DFT results

When ZrNiAuAl (#187) is calculated with DFT-PBEsol, the average volume per atom is 16.2 Å^3/atom.
We ran optB88-vdW on rutile SnO2 (#136) ((100) biaxial strain, ε = +1%) and found that its average volume per atom is 12.6 Å^3/atom. In experiments on unstrained SnO2 (P42/mnm), the volume is 11.97 Å³/atom (diffraction).
We ran PET-OMAD-S (machine-learned potential) on wolframite-type MgWO4 (P2/c) (+1.6% biaxial strain in the (001) plane) and found that its average volume per atom is 11.2 Å^3/atom. Experiment gives unstrained MgWO4 (P2/c) a volume of 11.00 Å³/atom (diffraction).
We ran r2SCAN-L on ScRhAu2 (#139) and found that its average volume per atom is 17.0 Å^3/atom.
When VCrNi8 (#83) ((001) biaxial strain, ε = +2.4%) is calculated with optB86b-vdW, the average volume per atom is 10.9 Å^3/atom.
When PbGe (#12) (at 2 GPa) is calculated with HSE12, the average volume per atom is 30.0 Å^3/atom.
We ran DFT-r2SCAN on ordered Sr0.5Ca0.5Te (#123) and found that its average volume per atom is 35.3 Å^3/atom.
We ran Stillinger-Weber (force field) on ordered Cd0.75Hg0.25S (#160) and found that its average volume per atom is 24.9 Å^3/atom.
When cubic perovskite BaNbO3 (Pm-3m) is calculated with HISS, the average volume per atom is 13.5 Å^3/atom. As measured, BaNbO3 (Pm-3m) has a volume of 13.18 Å³/atom (diffraction).
We ran BEEF-vdW on PdCu4Sb (#216) and found that its average volume per atom is 14.7 Å^3/atom.
We ran vdW-DF2 on YRh2AlGa (Fmm2) and found that its average volume per atom is 19.1 Å^3/atom.
We ran r2SCAN+D3(BJ) on HfTe2 (#186) (at 1.5 GPa) and found that its average volume per atom is 29.8 Å^3/atom.
When InAl2GaBAs5 (Cm) is calculated with PBE0, the average volume per atom is 21.7 Å^3/atom.
We ran PET-MAD-S 1.6 (machine-learned potential) on CaTiPt2Ga (I-4m2) and found that its average volume per atom is 19.2 Å^3/atom.
We ran SCC-DFTB (tight binding) on hexagonal diamond Si ((11-20) biaxial strain, ε = -2%) and found that its average volume per atom is 19.8 Å^3/atom. Experimentally, unstrained Si (Fd-3m) has a volume of 20.02 Å³/atom (diffraction).
When HfTiNbAu (#99) is calculated with SOGGA11, the average volume per atom is 18.5 Å^3/atom.
When Zr2Se (#164) is calculated with GFN1-xTB (tight binding), the average volume per atom is 27.0 Å^3/atom. In experiments on Zr2Se (Pnnm), the volume is 19.91 Å³/atom (diffraction).
When AlIn3NPAs2 (Amm2) is calculated with DFT-PBEsol, the average volume per atom is 22.2 Å^3/atom.
We ran PET-OMat-S (machine-learned potential) on ZrTiRh (#129) and found that its average volume per atom is 17.5 Å^3/atom.
We ran DFT-HSE06 on CsRbSn2O3 (#166) ((10-10) biaxial strain, ε = -2.4%) and found that its average volume per atom is 24.5 Å^3/atom.
When Zr2CN (#51) is calculated with DFT-r2SCAN, the average volume per atom is 12.5 Å^3/atom.
We ran DFT-HSE06 on ordered LuTa0.5Nb0.5Se4 (#5) and found that its average volume per atom is 24.2 Å^3/atom.
When Ti3Al2 (#166) is calculated with SCAN+rVV10, the average volume per atom is 16.3 Å^3/atom.
We ran DFT-HSE06 on epsilon-Ti2N (#136) (-0.75% strain applied along the [110] axis) and found that its average volume per atom is 12.0 Å^3/atom. In experiments on unstrained Ti2N (P42/mnm), the volume is 12.37 Å³/atom (diffraction).
When Nb2Mn3Si (#166) is calculated with r2SCAN+rVV10, the average volume per atom is 13.5 Å^3/atom.
When TaW4N5 (#38) is calculated with r2SCAN+SOC, the average volume per atom is 10.3 Å^3/atom.
When ZrNbAl4 (#216) is calculated with PET-OMat-S (machine-learned potential), the average volume per atom is 16.9 Å^3/atom.
When MAX-phase V2CGe (at 6 GPa) is calculated with WC, the average volume per atom is 11.3 Å^3/atom.
We ran TM on YScIn2N4 (#111) and found that its average volume per atom is 15.9 Å^3/atom.
When Sc2MoAl3 (#166) is calculated with rMS-RPBEl, the average volume per atom is 18.4 Å^3/atom.
We ran PET-OMAD-S+D3(BJ) (machine-learned potential) on NaY2AgSe4 (#10) (at 2 GPa) and found that its average volume per atom is 22.1 Å^3/atom.
We ran rVV10 on PtS2O8 (#12) and found that its average volume per atom is 13.3 Å^3/atom.